{"compound": "NbBiSr2O6", "space_group": "P4/mmm", "method": "optB86b-vdW", "average DOS within approximately ±0.2 eV of the Fermi level [states/eV per atom]": 0.131}
{"compound": "Ga4P2AsSb", "space_group": "Pmm2", "system": "-2% (100) biaxial strain", "method": "LDA", "theoretical electronic band gap [eV]": 0.31}
{"compound": "SnZrS2Se2", "space_group": "P-3m1", "method": "PBE+D3(BJ)", "E_f [eV per atom]": -0.93}
{"compound": "VNbTiN3", "space_group": "Imm2", "system": "+1.5% (100) biaxial strain", "method": "MACE-MPA-0 (machine-learned potential)", "mean atomic volume [Å^3/atom]": 9.9}
{"compound": "rock-salt zinc(II) oxide", "system": "+1% (001) biaxial strain", "method": "LDA", "mean atomic volume [Å^3/atom]": 9.4, "experiment": "unstrained ZnO (P63mc): volume = 11.80 Å³/atom (diffraction)"}
{"compound": "Ag3Pd3Mn2", "space_group": "I4mm", "method": "PBEsol", "average DOS within approximately ±0.2 eV of the Fermi level [states/eV per atom]": 0.343, "spin polarisation in the vicinity of the Fermi level [%]": -7.95, "largest on-site spin moment [μB]": 3.978}
{"compound": "trigonal iridium ditelluride", "method": "PBEsol", "mean atomic volume [Å^3/atom]": 23.9, "experiment": "IrTe2 (C2): volume = 23.77 Å³/atom (100 K, diffraction)"}
{"compound": "Ti3HfCN", "space_group": "Amm2", "method": "PBEsol", "distance from C to its farthest first-shell neighbor [Å]": 2.236}